1. half-Heusler TiCoSb: RPBE longitudinal wave velocity v$_l$ 5.62 km/s, transverse acoustic velocity 3.17 km/s, characteristic Debye temperature Θ 404 K [lab value: longitudinal speed of sound 5.691 km/s (half-Heusler, ceramic), transverse speed of sound 3.23 km/s (half-Heusler, ceramic), Debye temperature 417 K (half-Heusler, from elastic constants, sound velocity measurement)]
2. UN [Fm-3m]: AM05 net magnetic moment μ 0.5 μ_B/atom
3. ErSi$_2$ [P6/mmm]: OFR2 formation energy per atom -0.5 eV atom⁻¹
4. MnP-type CoP: r2SCAN+D3 a 4.978 angstrom, cell parameter along the b axis 3.241 angstrom, unit-cell edge length c 5.510 angstrom [lab value: a = 5.076, b = 3.281, c = 5.599 Å (diffraction, on the paper's own axes)]